Computed values

With r²SCAN+D3(BJ), we obtain for a sheet of SiBiTe3 [R-3] (3 layers) a computed VBM–CBM gap of 1.27 eV. Experiment gives bulk SiBiTe3 (R-3) a band gap of 0.25 eV (infrared absorption edge).

With DFT-r2SCAN, we obtain for the (101) surface of ordered NbW0.2Mo0.8 [No. 123] (film 6.3 angstroms in thickness) a computed VBM–CBM gap of 0.00 eV.